## F6 H1 Hf1 Tl1 (P1)
HSE06 results
calculated band gap: 7.02 eV

## Ag1 Au2 (I4/mmm), on the lattice of Au2In
LDA (VWN)+SOC results
density of states within about 0.2 eV of the Fermi level: 0.286 states/eV per atom
mean Fermi velocity: 11.45 10⁵ m/s

## C1 Ge1 Si2 (P-4m2)
PBEsol results
density of states within about 0.2 eV of the Fermi level: 0.124 states/eV per atom

## Ag2 As1 P1 Sr2 (P-6m2), at 3 GPa
HSE06 results
calculated smallest direct gap: 0.775 eV

## Cd2 In2 S8 Zn3 (F222)
PBEsol results
bulk modulus: 53 GPa

## PSF3 (Pmn21)
HSE06+BSE results
binding energy of the lowest direct exciton: 2.530 eV
energy of the lowest bright exciton: 3.776 eV
refractive index at 589 nm with excitons: 1.593

## CaMgAgAuGa (C2221)
HSE06 results
formation energy: -0.41 eV per atom

## Zr2TaVN4 (P3m1)
PBEsol results
remark: doubtful: the average over energy may be far from the value at the Fermi level itself, and can even change the other way
density of states within about 0.2 eV of the Fermi level: 0.434 states/eV per atom

## Cr2Fe (Cmcm)
r²SCAN results
remark: doubtful
net magnetic moment: 0.76 μB per atom

## Ag2 Bi1 Ga1 O4 (P-3m1)
HSE06 results
formation energy: -0.79 eV per atom

## Cs1 H2 I4 Rb1 (I422)
LDA results
lowest optical phonon at the zone centre (negative if imaginary): 17.36 cm⁻¹

## Pd1 Zn2 Zr3 (P4/mmm)
r²SCAN results
resistivity times mean free path, ρλ (in the basal plane): 14.96 10⁻¹⁶ Ω m²
resistivity times mean free path, ρλ (along c): 12.23 10⁻¹⁶ Ω m²
Poisson's ratio (Hill average): 0.392

## H4 Pt1 Sr2 (I4/mmm)
PET-OMat-S (machine-learned potential) results
formation energy: -0.62 eV per atom

## Co1 Ge4 La2 Mn3 (C222)
PBEsol results
bulk modulus: 114 GPa

## HfZrAu2Al2 (Amm2)
HSE06 results
remark: doubtful: the cell and its end members may not have kept one structure
energy of mixing from ZrAuAl and HfAuAl in the P-6m2 structure: -24.02 meV/atom

## Ag1 Al2 I1 S3 (Cm)
r²SCAN results
volume: 24.6 Å³ per atom

## Ga5PSb4 (I-4)
r²SCAN results
hole mass (harmonic mean over directions): 0.098 m_e

## Sn2 Sr1 (Pnma)
PET-OMAD-S (machine-learned potential) results
shear modulus (Hill average): 12.56 GPa
Young's modulus (Hill average): 32.38 GPa
highest zone-centre vibration of the computed cell: 173.1 cm⁻¹
Poisson's ratio (Hill average): 0.290
longitudinal speed of sound in a polycrystal: 2.695 km/s
transverse speed of sound in a polycrystal: 1.466 km/s

## Al1 C3 Ga2 W6 (Cm)
r²SCAN results
volume: 13.0 Å³ per atom

## Nb4N5 (I4/m), +1.5% uniaxial strain along [100], other dimensions held
PBEsol results
density of states within about 0.2 eV of the Fermi level: 0.220 states/eV per atom
energy relative to the unstrained cell: 4.318 meV/atom
uniaxial stress, positive in tension: 8.037 GPa

## bismuth tantalate (BiTaO₄) (I4₁/amd), on the lattice of BiVO4
DD-PBE0 results
calculated band gap: 4.05 eV
measured: unstrained BiTaO4 (phase not stated): band gap 2.7 eV

## C4 Sn2 Ti1 Zr1 (P3m1)
r2SCAN+rVV10 results
formation energy: 0.21 eV per atom

## S1 Sn6 Te5 (P-3m1), -4.5% biaxial strain in the (10-10) plane
PBEsol results
mean in-plane stress, positive in tension: -3.346 GPa

## Li1 Pt1 Ti4 (P4/mmm)
r2SCAN+SOC results
density of states within about 0.2 eV of the Fermi level: 0.544 states/eV per atom

## Al1 As2 Ga4 P3 (Imm2)
PBEsol results
formation energy: -0.39 eV per atom

## K2HgSiSe4 (I-42m), +2.4% uniaxial strain along [001]
LDA results
volume: 25.4 Å³ per atom

## S4 Sc2 Zr1 (Cmmm)
WC results
density of states within about 0.2 eV of the Fermi level: 0.440 states/eV per atom

## BaCaAuGa (R3m)
TM results
remark: doubtful
mean Fermi velocity: 3.534 10⁵ m/s

## Ca2VAsO7 (Cm), -0.5% uniaxial strain along [100]
r²SCAN results
static dielectric constant: 8.3

## BaLaRu2Ge2 (P4mm)
PET-OMAD-S (machine-learned potential) results
lowest optical phonon at the zone centre (negative if imaginary): 81.53 cm⁻¹

## Mo1 S2 Se2 Sn1 (P-6m2)
rVV10 results
remark: doubtful: it relaxed to a cell whose proportions differ from the given one's by over 8%
lowest optical phonon at the zone centre (negative if imaginary): 10.72 cm⁻¹

## Al1 La1 Si1 (I4₁md)
PBEsol results
remark: without LO-TO splitting
highest zone-center phonon frequency: 425 cm⁻¹
measured: highest zone-centre phonon 422 cm⁻¹ (body-centered tetragonal, LaPtGe-type, single crystal, 300 K, polarized Raman spectroscopy)